Computed values

| Compound | Space group | Case | Functional | Remark | Theoretical band gap [eV] | expt. |
|---|---|---|---|---|---|---|
| cubic Co₃NiSi₈ | No. 221 | +4.5% biaxial strain in the (110) plane, other dimensions held | HISS | - | 0.00 | - |
| trigonal GaAlTeS | No. 156 | -1.6% biaxial strain in the (0001) plane | HSE06+D3(BJ) | - | 1.31 | - |
| MgZnO2 | P-6m2 | +1% biaxial strain in the (10-10) plane | HSE | - | 2.81 | Mg0.5Zn0.5O (alloy): band gap = 4.5 eV (film) |
| PbS2 | I4/mcm | - | HSE | - | 0.53 | - |
| orthorhombic NiAuIn | No. 74 | - | HISS | - | 0.00 | - |
| orthorhombic HgO | No. 59 | - | HSE | - | 1.61 | HgO (Pnma): band gap = 2.2 eV (at an unstated temperature) |
| rhombohedral Cd₅SSeTe₃ | No. 160 | - | HSE | - | 0.98 | - |
| rhombohedral ScSbCo₂O₆ | No. 146 | - | HISS | not the ground state | 5.24 | - |
| orthorhombic LiLu₂O₃H | No. 71 | - | HSE | - | 3.36 | - |
| monoclinic ordered Hf₀.₅Zr₀.₅S₂ | No. 12 | -3% uniaxial strain along [010] | rev-vdW-DF2 | - | 0.51 | - |
| monoclinic HfW₂NbSi₄ | No. 6 | - | HSE | - | 0.00 | - |
| Ge4SSeTe2 | R3m | -0.5% biaxial strain in the (0001) plane | HSE | - | 0.50 | - |
| monoclinic TiS₂ | No. 14 | - | HSE | - | 0.88 | TiS2 (CdI2 type, P-3m1): band gap = 0.3 eV (single crystal) |
| cubic antiperovskite Na₃TeH | - | - | GGA-PBEsol | - | 2.65 | - |
| cubic CaMgAgY | No. 216 | +3.6% uniaxial strain along [110] | rMS-RPBEl | - | 0.00 | - |
| trigonal SrYZn₂Ga₂ | No. 164 | - | GGA-PBEsol | - | 0.00 | - |
| orthorhombic PtB₂ | No. 59 | - | rSCAN | - | 0.00 | - |
| SiGe7 | P-4m2 | - | HSE | - | 0.82 | - |
| YZrIn2 | Fm-3m | - | PBEsol+SOC | - | 0.00 | - |
| trigonal Ba₂CaS₃ | No. 164 | - | LMBJ | - | 3.24 | - |
| SrGeTeO6 | P312 | - | r²SCAN | - | 4.00 | - |
| Pb3S2Cl2 | C2/m | - | DD-r2SCANH | - | 2.59 | - |
| tetragonal Hf₃PdAg₂ | No. 123 | - | r2SCAN+D3(BJ)-ATM | - | 0.00 | - |
| MgBi2Te4 | R-3m | +2.4% shear strain between [0001] and [1-100] | TASK | - | 1.52 | - |